Simulation summary

formula, space group, case, experiment, theory, remark, result
scandium sesquioxide, "P63/mmc, #194", -, "Sc2O3 (Ia-3): Poisson's ratio = 0.288 (polycrystal, 99.8% dense, ultrasonic pulse-echo), longitudinal speed of sound = 8.803 km/s (polycrystal, 99.8% dense, ultrasonic pulse-echo), transverse speed of sound = 4.801 km/s (polycrystal, 99.8% dense, ultrasonic pulse-echo)", DFT-HSE06, -, C33 257.5 GPa; C44 86.26 GPa; Poisson's ratio ν_H in the Hill approximation 0.315; polycrystalline longitudinal sound velocity 8.601 km s⁻¹; transverse sound velocity v_t of the polycrystalline aggregate 4.471 km s⁻¹; elastic Debye temperature θ_D 647.0 K
NbSn, Pm-3m, -, -, RPA@r2SCAN, -, energy relative to the I4/mmm phase 110.0 meV atom⁻¹
hemusite (MoSnCu6S8), -, under 4 GPa, -, DFT-HSE06, -, conduction-band effective mass 2.09 mₑ
Mn2MgSeTe2, "Immm, #71", -, -, SevenNet-0 (machine-learned potential), not the ground state, minimum optical phonon frequency ω_min at the Γ point (imaginary modes negative) 62.86 cm^-1
HfCu2Te3, "C2/m, #12", uniaxial strain ∥ [100]: -1.2%, -, DFT-HSE06, -, calculated E_gap 0.71 eV
Al2Ga2N2PAs, Amm2, Amm2 order with 50% unlike pairs, -, DFT-HSE06, doubtful: it includes the strain energy of another functional's geometry, energy difference ΔE with respect to the Cm ordered configuration 0.799 meV atom⁻¹
Cr2S3Se, "P3m1, #156", "(0001) plane strained biaxially by +1%, remaining dimensions unchanged", -, PBEsol+DMFT, -, largest screened d-shell local moment in the paramagnetic phase 0.141 μB; largest instantaneous d-shell moment m_inst 1.967 μB
NbTaS4, "P-3m1, #164", -1% (0001) biaxial strain, -, r2SCAN+D3(BJ), -, density of states N(E) averaged over approximately E_F ± 0.4 eV 0.637 states/eV per atom; strain energy 3.182 meV atom⁻¹; average in-plane stress (tensile positive) -2.835 GPa
beta-chromium orthophosphate, -, (001)-layered antiferromagnetic order, -, DFT-PBEsol, -, net magnetization 0.00 μ_B/atom
Sn3Cu6PdNi2, "Imm2, #44", under 20 GPa, -, DFT-PBEsol, -, cell volume per atom 12.4 Å³ per atom
Ag2CoSiTe4, I-42m, -, -, PBEsol+DMFT, -, largest screened d-shell local moment in the paramagnetic phase 1.899 μB; largest instantaneous d-shell moment m_inst 2.008 μB
Pt2Al, I4/mmm, -, -, DFT (LDA), -, density of states N(E) averaged over approximately E_F ± 0.2 eV 0.350 states/eV per atom; mean Fermi speed 8.788 10⁵ m/s